DFT results

PBEsol run on In2GaNAs2 [P3m1] finished: density of states within about 0.2 eV of the Fermi energy = 0.123 states/eV per atom
r2SCAN run on Na2Mn2Ga2O7 [P-3m1] finished: net magnetization = 0.61 Bohr magnetons per atom
RPBE+D3 run on SrPbO3 [Pm-3m] (remark: doubtful: it includes the strain energy of another functional's geometry) finished: ΔHf = -1.54 eV/atom; vs lab value: SrPbO3 (Pnma): formation enthalpy -949.4 kJ/mol (powder, 298.15 K, isoperibol solution calorimetry in 6M HCl)
PBE+D3(BJ) run on SnC7 [P-43m] finished: ΔHf = 1.30 eV/atom
MACE-MPA-0 (machine-learned potential) run on CdLi2SiO4 [C2221, no. 20], uniaxially strained by +0.5% along [001] finished: elastic strain energy = 0.087 meV/atom, uniaxial stress (+ tensile, − compressive) = 0.457 GPa
PBE+D3(BJ) run on MoSnTeO8 [P3m1, no. 156] finished: lattice parameter along the a axis = 5.795 Å, unit cell dimension c = 6.197 Å, D_calc = 4.332 g/cm³, mean nearest-neighbor separation = 1.813 Å
rSCAN run on Cu6SbAsS8 [Pm, no. 6] (remark: doubtful: it includes the strain energy of another functional's geometry) finished: ΔHf = -0.30 eV/atom
PBEsol run on Ti2WTaSi4 [Pmm2, no. 25], under biaxial strain of -2% in the (100) plane finished: theoretical bandgap energy = 0.00 eV
LDA run on NbHfSr2O6 [P4/mmm, no. 123] finished: ΔHf = -3.57 eV/atom
r2SCAN run on GaIn2Sb3 [P3m1, no. 156] finished: D_calc = 5.555 g/cm³, mean nearest-neighbor separation = 2.746 Å, lattice parameter along the a axis = 4.537 Å, unit cell dimension c = 11.14 Å, ⟨dNN⟩ (Sb site, 4-fold coordination) = 2.782 Å
SevenNet-l3i5 (machine-learned potential) run on Pb5S4Se [C2/m, no. 12], under biaxial strain of +1.5% in the (001) plane finished: elastic strain energy = 3.337 meV/atom, mean in-plane stress (negative in compression) = 1.271 GPa
r2SCAN+rVV10 run on Sc3B4N7 [Cm, no. 8], at p = 2 GPa finished: volume per atom = 11.2 Å³ per atom
PBEsol run on K2HfF6 (potassium hexafluorohafnate) [C2/c, no. 15], (001) in-plane biaxial strain of +2%, no out-of-plane cell relaxation (remark: doubtful) finished: mh* (harmonic average over directions) = 8.603 m_0
GFN1-xTB (tight binding) run on Ni3PdSi4 [Pm, no. 6], (001) in-plane biaxial strain of +3%, no out-of-plane cell relaxation (remark: doubtful: it relaxed to a cell whose proportions differ from the given one's by over 8%) finished: elastic strain energy = 17.04 meV/atom, mean in-plane stress (negative in compression) = 5.591 GPa
MACE-MPA-0 (machine-learned potential) run on CaFe2HfO6 [R32] finished: volume per atom = 11.4 Å³ per atom
PET-OMat-S+D3(BJ) (machine-learned potential) run on beta-copper(I) chloride, uniaxially strained by -1% along [1-100] finished: volume per atom = 18.8 Å³ per atom; vs lab value: unstrained CuCl (P63mc): volume 21.25 Å³/atom (diffraction)
PET-OMat-S (machine-learned potential) run on HgMn3STe3 [P3m1, no. 156] finished: compression modulus = 34 GPa
r2SCAN+D3(BJ) run on orthorhombic SiSe2 [Ibam], +0.5% biaxial strain in the (100) plane finished: volume per atom = 28.2 Å³ per atom; vs lab value: unstrained SiSe2 (Ibam): volume 28.28 Å³/atom (diffraction)
PBE+U run on Mn2Ti4K2O13 [C2/m, no. 12] finished: lattice parameter along the a axis = 15.94 Å, lattice parameter b = 3.821 Å, unit cell dimension c = 9.093 Å, β (conventional cell) = 101.1 deg
SevenNet-0 (machine-learned potential) run on TiZrMg2O6 [P4/mmm, no. 123] finished: volume per atom = 12.7 Å³ per atom
SCAN run on Ti2ZrHfSi8 [Amm2, no. 38] finished: density of states within about 0.4 eV of the Fermi energy = 0.246 states/eV per atom
CHGNet 0.3.0+D3(BJ) (machine-learned potential) run on 1T-hafnium diselenide [P-3m1, no. 164], under biaxial strain of +3% in the (0001) plane (remark: without LO-TO splitting) finished: ω_max(Γ) = 208 cm^-1
PBEsol run on beta-titanium finished: density of states within about 0.2 eV of the Fermi energy = 2.006 states/eV per atom, average Fermi velocity = 3.245 10⁵ m/s
r2SCAN+rVV10 run on BVCSi [R3m, no. 160], constrained to the BVCGe lattice finished: average Fermi velocity = 2.243 10⁵ m/s
RPBE run on CaFe4Sb12 [Im-3], on the lattice of SrFe4Sb12 finished: net magnetization = 0.11 Bohr magnetons per atom
rigid-ion Morse (force field) run on GeSi3O8 [C2/m, no. 12], under biaxial strain of +0.5% in the (100) plane finished: volume per atom = 8.7 Å³ per atom
MACE-MPA-0 (machine-learned potential) run on Hf2SnPbO6 [P4/mmm, no. 123] finished: minimum optical phonon frequency ω_min at the Γ point (imaginary modes negative) = -144.1 cm^-1
PBE run on SnCdF6 [R-3, no. 148], under biaxial strain of +3% in the (0001) plane finished: minimum optical phonon frequency ω_min at the Γ point (imaginary modes negative) = 60.09 cm^-1, mean electronic dielectric constant ε∞ = 2.203, n_avg (long-wavelength limit, mean over directions) = 1.484, optical birefringence (extraordinary minus ordinary) = 0.000
vdW-DF-cx run on gamma-magnesium hydride [Pbcn, no. 60], under biaxial strain of -1% in the (001) plane finished: electron effective mass m* = 0.52 m_0
PET-MAD-S 1.6 (machine-learned potential) run on GaSc3YN5 [R3m, no. 160] finished: volume per atom = 11.5 Å³ per atom
r2SCAN run on InSc3N4 [C2/m, no. 12], C2/m atomic arrangement with 38% mixed pairs finished: D_calc = 5.386 g/cm³, mean nearest-neighbor separation = 2.229 Å, lattice parameter along the a axis = 10.18 Å, lattice parameter b = 4.549 Å, unit cell dimension c = 9.118 Å, β (conventional cell) = 116.7 deg
PET-OMat-S (machine-learned potential) run on NbLi3S4 [P-43m, no. 215], under biaxial strain of +0.75% in the (001) plane finished: minimum optical phonon frequency ω_min at the Γ point (imaginary modes negative) = 93.96 cm^-1